Calculated properties

formula	space group	functional	remark	ω_max(Γ) [1/cm]	experimental value
Nb2Sn	P63/mmc	GGA-PBEsol	without LO-TO splitting	243	-
MgNbCu2	Fm-3m	HISS	without LO-TO splitting	301	-
MnRhTe	F-43m	SevenNet-l3i5 (machine-learned potential)	without LO-TO splitting	187	-
GeBi2Sb2Te7	P-3m1	rVV10	without LO-TO splitting	155	-
Pb8S5SeTe2	P2/m	PET-MAD-S 1.6 (machine-learned potential)	without LO-TO splitting	230	-
Hg3MgS2Se2	Cmm2	PET-MAD-S 1.6 (machine-learned potential)	without LO-TO splitting	326	-
Mo2Ag2CoAl3	P4mm	EAM (force field)	without LO-TO splitting	278	-
BaCuPO4	I-4	GGA-PBEsol	without LO-TO splitting	996	-
V3Ga3Al2	Pmmm	GGA-PBEsol	without LO-TO splitting	348	-
Ag4PdCu3	C2/m	EAM (force field)	without LO-TO splitting	221	-
RuNi3Pt2	P3m1	PET-OMat-S (machine-learned potential)	without LO-TO splitting	275	-
CIN	Pmmn	r²SCAN+D3(BJ)	without LO-TO splitting	2221	CIN (R3m): highest zone-centre phonon = 2172 cm⁻¹ (78 K, Raman)
NaIn2I3	Immm	SevenNet-0 (machine-learned potential)	without LO-TO splitting	123	-
H4NiNBr3	P63	PET-OMat-S (machine-learned potential)	without LO-TO splitting	3333	-
Mn5FeCo6	Cmmm	MEAM (force field)	without LO-TO splitting	286	-
BaScRhO6	P312	MACE-MPA-0 (machine-learned potential)	without LO-TO splitting	597	-
LiZrPdGa	P-43m	MACE-MPA-0 (machine-learned potential)	without LO-TO splitting	445	-
IrGe2	Fm-3m	MACE-MPA-0 (machine-learned potential)	without LO-TO splitting	178	-
CaCoAuSi2	I-4m2	GGA-PBEsol	without LO-TO splitting	411	-
CoRh3Sb4P4	P1	MACE-MPA-0 (machine-learned potential)	without LO-TO splitting	359	-
La4In5Se13	Pbam	SevenNet-0 (machine-learned potential)	without LO-TO splitting	190	-
Mg3InN3	P63/mmc	PET-OMat-S (machine-learned potential)	without LO-TO splitting	682	-
TaW2Mo13	P4/mmm	GGA-PBEsol	without LO-TO splitting	271	-
MnNi2Bi3S6	C2/m	GGA-PBEsol	without LO-TO splitting	316	-